Computed values

Within r2SCAN+U, Nb₂O₄V (Pbcn, no. 60) is found to have a maximum on-site magnetic moment of 2.22 μB, a magnetization of 0.00 T and an energy of the lowest non-ferromagnetic order relative to the ferromagnetic state of -80.4 meV per magnetic atom.
Within r2SCAN+rVV10, Cd₂Fe₂S₁₀Zn₅ (Pma2, no. 28) is found to have a maximum on-site magnetic moment of 3.44 μB, a magnetization of 0.00 T and an energy of the lowest non-ferromagnetic order relative to the ferromagnetic state of -442 meV per magnetic atom.
In the lab, FeVO4 (P-1) shows an ordered moment of 4.51 μB (for Fe, the largest of three sites, along the ellipse's major axis, at 2 K, by neutron diffraction). Within r2SCAN+U, ferric vanadate (FeVO₄) (Cc, no. 9) is found to have a maximum on-site magnetic moment of 3.89 μB, a magnetization of 0.00 T and an energy of the lowest non-ferromagnetic order relative to the ferromagnetic state of -109.6 meV per magnetic atom.
MgFe4O5 (P-1) was studied in r2SCAN+U, where its maximum on-site magnetic moment equals 3.40 μB, its magnetization equals 0.00 T and its energy of the lowest non-ferromagnetic order relative to the ferromagnetic state equals -38 meV per magnetic atom.
Within r2SCAN+rVV10, Ni2SiTe4 (R3m) (remark: the magnetic order is undecided) is found to have a maximum on-site magnetic moment of 0.43 μB, a magnetization of 0.02 T, an abs(P(EF)) of 3 % and an energy of the lowest non-ferromagnetic order relative to the ferromagnetic state of 2 meV per magnetic atom.
Within DFT-r2SCAN, Ga₂Ge₃RuTi₃ (P2₁, no. 4) (remark: the magnetic order is undecided) is found to have a maximum on-site magnetic moment of 0.21 μB, a magnetization of 0.03 T, an abs(P(EF)) of 10 % and an energy of the lowest non-ferromagnetic order relative to the ferromagnetic state of 0.0 meV per magnetic atom.
Experiment gives Ca2FeMoO6 (P21/c) an ordered moment of 4 μB (for Fe, neutron diffraction). Experiment gives Ca2FeMoO6 (monoclinic double perovskite, P21/c) a saturation moment per atom of 0.37 μB (ceramic, SQUID magnetometry). Within r2SCAN+U, Ca₂FeMoO₆ (P-1, no. 2) is found to have a maximum on-site magnetic moment of 3.92 μB, a magnetization of 0.40 T and an energy of the lowest non-ferromagnetic order relative to the ferromagnetic state of -68 meV per magnetic atom.
Within DFT-r2SCAN, Sr2RuO5 (Cmce) is found to have a maximum on-site magnetic moment of 0.95 μB, a magnetization of 0.00 T, an abs(P(EF)) of 0.00 % and an energy of the lowest non-ferromagnetic order relative to the ferromagnetic state of -25 meV per magnetic atom.